* Ge5Sb2Se8 (No. 8): r²SCAN+rVV10 V/N 24 A^3/atom
* Li5Hg3 (No. 193): r²SCAN+rVV10 mass per unit volume 7.16 g/cm³, signed distance to the hull of all other phases (positive above) 42 meV atom⁻¹, E_coh 1.58 eV atom⁻¹, DOS(E_F) 0.39 per eV per atom
* AuGaTe (No. 160): r2SCAN mass per unit volume 7.15 g/cm³, signed distance to the hull of all other phases (positive above) 175 meV atom⁻¹, E_coh 2.97 eV atom⁻¹
* TlI-type silver chloride: r²SCAN+rVV10 V/N 20 A^3/atom [measured: AgCl (Fm-3m): volume = 21.33 Å³/atom (diffraction)]